Calculated properties

1. Ge$_{2}$NI [#31], 2D form, 1 layer: LDA (remark: doubtful: it includes the strain energy of another functional's geometry) E$_{f}$ 0.06 eV atom⁻¹
2. AlVTe4 [P2/m]: PBE+D3(BJ) E$_{f}$ -0.24 eV atom⁻¹
3. zinc-blende beryllium selenide, neutral Se self-interstitial, 54-atom cell, Be-rich: LDA (remark: doubtful: it includes the strain energy of another functional's geometry) defect formation energy 5.60 eV
4. gallium monosulfide [#186], 2D form, 2 layers: PET-OMat-S+D3(BJ) (machine-learned potential) energy of cleavage 0.30 J m⁻²
5. MgCd$_{3}$O$_{4}$ [#215]: GGA-PBEsol ω$_{max}$(Γ) of the simulation cell 492.1 cm-1, alloy formation enthalpy from the F$\bar{4}$3m parent compounds CdO and MgO 0.190 meV/atom
6. cubic boron monoarsenide [#216]: PET-OMAD-S (machine-learned potential) Hill-averaged shear modulus G$_{H}$ 107.0 GPa, aggregate Young's modulus Y (VRH) 253.4 GPa, elastic stiffness c11 242.0 GPa, elastic stiffness c12 79.51 GPa, elastic stiffness c44 128.7 GPa, Poisson's ratio (Hill) 0.184 [expt.: shear modulus = 128 GPa (zinc blende, single crystal, from measured elastic constants), Young's modulus = 388 GPa (cubic, single crystal), C11 = 285 GPa (cubic, single crystal, 298 K), C12 = 79.5 GPa (zinc blende, single crystal, from C11 and literature bulk modulus), C44 = 149 GPa (cubic, single crystal, 298 K), Poisson's ratio = 0.22 (cubic)]
7. magnesium metavanadate [#12]: HSE03 calculated electronic band gap 3.71 eV
8. Zr$_{3}$V [#225]: GGA-PBEsol magnetic moment 0.47 μ_B/atom
9. GeScBiTe$_{4}$ [#119]: GGA-PBEsol V/N 30.6 Å3/atom
10. ReSTe [F-43m]: PET-OMAD-S+D3(BJ) (machine-learned potential) V/N 20.1 Å3/atom [expt.: volume = 21.19 Å³/atom (diffraction)]
11. Pb2SSe [P3m1], (11-20) surface, 7.6 Å film: GGA-PBE surface formation energy 0.11 J m⁻²
12. NaLiAl$_{2}$O$_{4}$ [#12]: HSE06@PBE calculated electronic band gap 7.39 eV
13. Sn$_{3}$S$_{5}$Se [#146]: PBE+D3(BJ) a-axis length 6.400 Å, unit-cell parameter c 17.55 Å, volumetric mass density 4.765 g/cm3, average nearest-neighbour interatomic distance 2.595 Å, average layer-to-layer distance 5.849 Å
14. Mg$_{2}$AgZn [#225]: GGA-PBEsol DOS near E$_{F}$ (about ±0.4 eV) 0.282 states/eV per atom
15. CoNiGe$_{2}$ [#26]: GGA-PBE DOS near E$_{F}$ (about ±0.4 eV) 0.381 states/eV per atom
16. germanium(II) telluride, slab cut parallel to the (11$\bar{2}$0) plane, about 10 Å thick, with Sn for the outermost Ge: GGA-PBEsol E$_{vac}$ − E$_{CBM}$ 4.11 eV